Computed values

ZrSi3C4 [R3m, no. 160] was studied in r2SCAN+rVV10, where its harmonic mean of the directional hole effective masses equals 0.725 mₑ.

Within DFT-HSE06, In2Al2Sb3As [P-4m2, no. 115] is found to have a calculated E_g^dir of 1.012 eV.

KAgZn3SO3 [Cm, no. 8] was studied in SevenNet-0 (machine-learned potential), where its elastic Debye temperature θ_D equals 269.3 K.

CaYCu2Ga4 [Amm2, no. 38] was studied in DFT-r2SCAN, where its volume equals 17.7 A^3/atom.

In the lab, unstrained SiC (24-layer polytype, R3m) shows a volume of 10.37 Å³/atom (diffraction). Within r2SCAN+rVV10, silicon carbide [P-6m2, no. 187] (uniaxial strain ∥ [11-20]: +0.5%) is found to have a volume of 14.1 A^3/atom.

ScMoB2 [Amm2, no. 38] was studied in DFT-r2SCAN, where its DOS near E_F (about ±0.2 eV) equals 0.355 states/eV per atom, its average band velocity magnitude at E_F equals 4.579 10⁵ m/s, its direction-averaged ω_p equals 4.472 eV and its ρ_0λ averaged over transport directions equals 12.78 10⁻¹⁶ Ω m².

W2Al [I4/mmm, no. 139] was studied in DFT-HSE06, where its elastic Debye temperature θ_D equals 366.3 K.

orthorhombic cesium lead bromide [Pnma, no. 62] (uniaxial strain ∥ [010]: -1.6%) was studied in TASK, where its calculated band gap equals 4.53 eV.

Within HSE06+D3(BJ), VN2F4 [P-1, no. 2] is found to have a volume of 15.8 A^3/atom.

magnesium cyanamide [P63/mmc, no. 194] (under +0.75% shear between [1-100] and [11-20]) was studied in DFT-r2SCAN, where its calculated E_g^dir equals 4.514 eV.

Within DFT-r2SCAN, Zr4Ti4SiGe3 [I4mm] is found to have a volume of 18.0 A^3/atom.

NiAs-type aluminum arsenide [P63/mmc, no. 194] (biaxial ε_∥ = -1.2%, (0001) plane) was studied in optB88-vdW, where its min. optical phonon freq. at Γ (imag. as negative) equals 141.2 1/cm.

Within DFT-r2SCAN, InAl3N4 [Amm2, no. 38] (uniaxial strain ∥ [100]: -0.8%) is found to have an a of 3.167 angstrom, a unit cell dimension b of 6.415 angstrom, a unit-cell edge length c of 9.119 angstrom, a crystallographic density D_x of 4.514 g/cm3, a mean NN distance of 1.915 angstrom and a d_min(Al–first shell) of 1.851 angstrom.

Within AM05, α′-Ag3In [Pm-3m, no. 221] (uniaxial strain ∥ [111]: +0.5%) (remark: doubtful: the k-mesh, or the interpolation on it, may be too coarse) is found to have a strain energy of 0.049 meV atom⁻¹ and a uniaxial stress σ (positive in tension) of 0.292 GPa.

LaIr2B2 [Fddd, no. 70] was studied in DFT-r2SCAN, where its crystallographic density D_x equals 11.80 g/cm3, its mean NN distance equals 2.292 angstrom, its a equals 6.115 angstrom, its unit cell dimension b equals 9.434 angstrom, its unit-cell edge length c equals 10.63 angstrom and its average distance from the Ir site to its 4 nearest neighbors equals 2.137 angstrom.

Ca6NiPd2In3 [Cmmm] was studied in DFT (LDA), where its DOS near E_F (about ±0.4 eV) equals 0.584 states/eV per atom.

Within DFT-r2SCAN, Ag2SOH2 [Pmn21] is found to have an electron effective mass of 0.81 mₑ.

SrMg2Si2O7 [Imm2, no. 44] was studied in r2SCAN+D3(BJ), where its calculated E_g^dir equals 5.151 eV.

CsRb3Br8 [Cm, no. 8] was studied in DFT-PBEsol (remark: doubtful), where its harmonic mean of the directional hole effective masses equals 0.581 mₑ.

Sn6SiO8 [F-43m] (+3.38% shear strain between [110] and [001]) was studied in DFT-PBEsol (remark: without LO-TO splitting), where its highest phonon wavenumber at q = 0 (without LO–TO splitting) equals 830 1/cm.

GeSiC2 [P-6m2, no. 187] (uniaxial strain ∥ [11-20]: -1%) was studied in M11, where its calculated E_g^dir equals 6.755 eV.

Within DFT-PBEsol, Zr3Ti3Zn2Si [P-62m, no. 189] is found to have an enthalpy of formation of -0.36 eV per atom.

Within DFT-HSE06, SrCa2Cd3O6 [C2/m, no. 12] is found to have a crystallographic density D_x of 5.990 g/cm3, a mean NN distance of 2.329 angstrom, an a of 5.827 angstrom, a unit cell dimension b of 10.29 angstrom, a unit-cell edge length c of 5.861 angstrom and a β (conventional cell) of 108.5 deg.

Within DFT-PBEsol, CsKCa2Sb2 [P4mm, no. 99] is found to have a volume of 40.0 A^3/atom.

Within WC, anhydrous copper nitroprusside (FeCuC5N6O) (biaxial ε_∥ = -1.2%, (001) plane) is found to have a net magnetization of 0.07 Bohr magnetons per atom.

Within DFT-r2SCAN, CuSiAsS [R3m] is found to have a volume of 19.0 A^3/atom.

Within DFT-r2SCAN, YAgOS [R-3m, no. 166] (remark: without LO-TO splitting) is found to have a highest phonon wavenumber at q = 0 (without LO–TO splitting) of 488 1/cm.

As measured, unstrained CaO (Fm-3m) has a volume of 13.91 Å³/atom (diffraction). quicklime (biaxial ε_∥ = -1%, (111) plane) was studied in DFT-r2SCAN, where its volume equals 13.7 A^3/atom.

Within WC, CaLa2Mg [P4/mmm, no. 123] is found to have a volume of 33.8 A^3/atom.

Li2CdSnSe2Te2 [C2] was studied in DFT-PBEsol (remark: without LO-TO splitting), where its highest phonon wavenumber at q = 0 (without LO–TO splitting) equals 365 1/cm.

Within HSEsol, MnP-type IrSi [Pnma] is found to have a calculated band gap of 0.00 eV.

Within r2SCAN+D3(BJ), MoWSe3Te [P3m1, no. 156] is found to have a crystallographic density D_x of 8.242 g/cm3, a mean NN distance of 2.562 angstrom, an a of 3.354 angstrom, a unit-cell edge length c of 13.33 angstrom and an average distance from the Mo site to its 6 nearest neighbors of 2.612 angstrom.